α-GeTe by r2SCAN0 -> calculated direct gap E$_{g}$^dir 1.74 eV
KH$_{3}$Se$_{2}$O$_{6}$ (Pbcn), structure from r2SCAN with the rVV10 vdW correction by G0W0 and the Bethe-Salpeter equation, for the lowest exciton, which may be dark or indirect -> calculated optical (excitonic) gap 6.03 eV; vs measured: optical gap = 4.9 eV (single crystal, 298 K, approximate value, optical absorption edge)
orthorhombic Ba2SiO4 (Pnma) by GGA-PBEsol -> average volume per atom 15.6 Å3/atom; vs measured: volume = 15.84 Å³/atom (diffraction)
Ba$_{2}$GdNbO$_{6}$ (I4/m) by r2SCAN+D3 -> length of lattice vector a 5.972 Å, c-axis lattice parameter 8.541 Å; vs measured: a = 5.999, c = 8.52 Å (diffraction)
B2 ZrRu by PBE0 -> formation energy -0.93 eV per atom; vs measured: formation enthalpy = -150 kJ/mol (calorimetry)
antifluorite Na$_{2}$Te by r²SCAN -> average volume per atom 32.0 Å3/atom; vs measured: volume = 32.60 Å³/atom (diffraction)
WOF$_{4}$ (P$\bar{1}$) by vdW-DF3-opt2 -> average volume per atom 14.3 Å3/atom; vs measured: WOF4 (C2/m): volume = 14.86 Å³/atom (diffraction)
AlB2-type ZrB$_{2}$ (P6/mmm) by B3LYP -> average volume per atom 10.4 Å3/atom; vs measured: volume = 10.18 Å³/atom (diffraction)
stannite-type Cu$_{2}$CoSnS$_{4}$ by PBEsol, harmonic, on the crystal relaxed again in that (remark: without LO-TO splitting) -> highest optical phonon frequency at Γ 336 cm^-1
CsInTe$_{2}$ (C2/c) by B3LYP -> calculated direct gap E$_{g}$^dir 2.32 eV
IrSe$_{2}$ (Pnma) by r2SCAN+rVV10 -> average volume per atom 19.6 Å3/atom; vs measured: volume = 19.35 Å³/atom (diffraction)
zinc-blende CdTe (F-43m) by r2SCAN0 -> length of lattice vector a 6.538 Å; vs measured: a = 6.482 Å (zinc blende)
Pt$_{2}$Al$_{3}$ (P$\bar{3}$m1) by r²SCAN -> average volume per atom 15.9 Å3/atom
BaLa2In2Se7 (Pbam) by vdW-DF2 -> calculated bandgap 0.60 eV
distorted-rutile NbO$_{2}$ (I4$_{1}$/a) by r²SCAN -> longitudinal wave velocity v$_{l}$ 7.81 km s⁻¹, transverse sound velocity 3.94 km s⁻¹, Debye characteristic temperature 575 K; vs measured: longitudinal speed of sound = 7.832 km/s (tetragonal, 296 K, Hill average from single-crystal constants, ultrasonic pulse), transverse speed of sound = 4.041 km/s (tetragonal, 296 K, Hill average from single-crystal constants, ultrasonic pulse), Debye temperature = 594.8 K (tetragonal, 296 K, from elastic constants, Hill average of measured single-crystal constants)
CeVO$_{4}$ (I4$_{1}$/amd) by GGA-PBE -> calculated bandgap 0.00 eV; vs measured: band gap = 1.8 eV (powder, diffuse reflectance)
grossite CaAl$_{4}$O$_{7}$ by MS2 -> calculated direct gap E$_{g}$^dir 4.45 eV
cubic ScF$_{3}$ by vdW-DF3-opt2 -> elastic tensor component C$_{33}$ 247 GPa, elastic tensor component C$_{44}$ 18.5 GPa, elastic tensor component C$_{66}$ 18.5 GPa
Ca(OH)$_{2}$ (P$\bar{3}$m1) by BEEF-vdW (remark: without LO-TO splitting) -> highest optical phonon frequency at Γ 3779 cm^-1; vs measured: highest zone-centre phonon = 3620 cm⁻¹ (Raman spectroscopy)
LiSrBO3 (P21/c) by GGA-PBE -> length of lattice vector a 6.659 Å, unit-cell parameter b 6.691 Å, c-axis lattice parameter 7.872 Å, angle between the a and c axes 123.83 °; vs measured: a = 6.476, b = 6.684 Å (diffraction, on the paper's own axes)
LiF by RPBE -> isotropic modulus of rigidity 38.6 GPa, polycrystalline Young's modulus E 94.8 GPa, ν$_{iso}$ 0.229, elastic tensor component C$_{11}$ 87.5 GPa, elastic tensor component C$_{12}$ 43.7 GPa, elastic tensor component C$_{13}$ 43.7 GPa; vs measured: shear modulus = 49 GPa, Young's modulus = 118.64 GPa (NaCl structure, polycrystal, 298 K, Voigt-Reuss-Hill average of single-crystal constants, from single-crystal elastic constants), Poisson's ratio = 0.225, C11 = 106.8 GPa (300 K), C12 = 47.67 GPa (NaCl type, single crystal, 298 K)
Cu$_{3}$SbSe$_{4}$ (I$\bar{4}$2m) by LDA -> formation energy -0.15 eV per atom; vs measured: formation enthalpy = -178.6 kJ/mol (298 K, EMF)
B2 TlCl by HSEsol -> calculated direct gap E$_{g}$^dir 2.58 eV; vs measured: smallest direct gap = 3.41 eV (CsCl structure, 4.2 K, X6+ to X6-)
ZrSi2 (Cmcm) by optB86b-vdW -> length of lattice vector a 3.696 Å, unit-cell parameter b 14.768 Å, c-axis lattice parameter 3.672 Å; vs measured: a = 3.72, b = 14.76, c = 3.67 Å (diffraction, on the paper's own axes)
CsBi$_{3}$Se$_{5}$ (Pnma) by rVV10 -> formation energy -0.59 eV per atom
BiVO$_{2}$(SeO$_{3}$)$_{2}$ (P2$_{1}$/c) by HSE06, corrected for spin-orbit coupling (remark: it relaxed far from the starting structure) -> calculated bandgap 3.86 eV
BaSnS2 (P21/c) by HSE06, corrected for spin-orbit coupling -> calculated direct gap E$_{g}$^dir 2.34 eV; vs measured: band gap = 2.4 eV (monoclinic)
B2 HfCo (Pm-3m) by PBE+D3 -> spin moment at the Hf site 0.06 Bohr magnetons, spin moment at the Co site 0.90 Bohr magnetons
GdScO$_{3}$ (Pnma) by LDA -> length of lattice vector a 5.671 Å, unit-cell parameter b 7.807 Å, c-axis lattice parameter 5.395 Å; vs measured: a = 5.745, b = 7.929, c = 5.481 Å (diffraction, on the paper's own axes)
alpha-La by B3LYP -> spin moment at the La site 0.00 Bohr magnetons
CrB (Cmcm) by PET-OMat (a learned potential that was trained on PBE), at its own relaxed structure and not DFT's -> average volume per atom 8.3 Å3/atom; vs measured: volume = 8.50 Å³/atom (diffraction)
Tl-2212 (Tl$_{2}$Ba$_{2}$CaCu$_{2}$O$_{8}$) by HSE06 (remark: in its own antiferromagnetic order) -> total magnetic moment per atom 0.00 Bohr magnetons per atom